{"compound": "rocksalt germanium monosulfide", "space_group": "Fm-3m, #225", "method": "LDA+SOC", "remark": "doubtful: so small a gap may close between the k-points", "computed band gap [eV]": 0.1, "lab value": "GeS (Pnma): band gap = 1.59 eV (single crystal, room-temperature absorption)"}